Computed values

Within PET-OMAD-S (machine-learned potential), InPPt2 (Pmn21, #31) is found to have a cell volume per atom of 16.8 Å³ per atom.
CoGe2Pt (P21, #4) was studied in DFT-PBEsol, where its average DOS within approximately ±0.2 eV of the Fermi level equals 0.479 states/eV per atom.
As2EuRh2 (I4/mmm, #139) (lattice parameters set to EuFe2As2 values) was studied in PW91, where its magnetic moment equals 1.37 μ_B/atom.
Si6Ta2W (C222, #21) was studied in PET-OMat-S (machine-learned potential), where its lowest zone-center optical phonon frequency (negative if imaginary) equals 123.1 cm-1.
α-LiFeO2-type InLiO2 (+2.4% biaxial strain parallel to (001)) was studied in HSE06@PBE, where its calculated minimum vertical band gap equals 3.651 eV.
LaN2OTa (Fmmm, #69) (uniaxially strained by +1% along [010]) was studied in DFT-PBEsol (remark: doubtful), where its harmonic mean of the directional hole effective masses equals 0.297 m_0.
Cr6Si6Tb (P6/mmm, #191) was studied in DFT-PBE, where its cell volume per atom equals 13.4 Å³ per atom.
NaCl-type AgCl was studied in PBE+D3, where its compression modulus equals 49 GPa. In experiments on AgCl (Fm-3m), the bulk modulus is 44.1 GPa.
O6PbSr2Ti (P4mm, #99) was studied in DFT-PBE, where its electron effective mass equals 0.32 m_0.
Within LAK, LaO6Pb2Ta (C2/m, #12) (remark: doubtful: it includes the strain energy of another functional's geometry) is found to have a ΔE_f of -2.65 eV/atom.
Within DFT-PBE, HfO8Si3 (C2, #5) (remark: doubtful) is found to have a harmonic mean of the directional hole effective masses of 2.250 m_0.
Al3Rh2Ru (Cmmm, #65) was studied in WC, where its average DOS within approximately ±0.2 eV of the Fermi level equals 0.219 states/eV per atom.
Within DFT-PBEsol, Hf3Nb2O10 (I4/mmm, #139) is found to have an average DOS within approximately ±0.4 eV of the Fermi level of 0.532 states/eV per atom.
Within DFT-PBE, Ag2CuSn (Pmm2) (+1% biaxial strain in the (010) plane) is found to have an average DOS within approximately ±0.2 eV of the Fermi level of 0.281 states/eV per atom and an average in-plane stress (tensile positive) of 1.139 GPa.
Ti (P6/mmm, #191) (under 4 GPa pressure) was studied in MEAM (force field), where its cell volume per atom equals 17.1 Å³ per atom. In the lab, Ti (P63/mmc) at ambient pressure shows a volume of 17.66 Å³/atom (diffraction).
Within LDA+SOC, S7SeTa3W (P3m1, #156) (remark: doubtful) is found to have an average DOS within approximately ±0.4 eV of the Fermi level of 0.478 states/eV per atom.